Benchmark for KAgP2O6 (P21/c)

Volume. In the lab it is 14.85 Å³/atom (diffraction). Calculations give 14.77 Å³/atom with DFT (r2SCAN) and 15.39 Å³/atom with hybrid DFT (HSE06).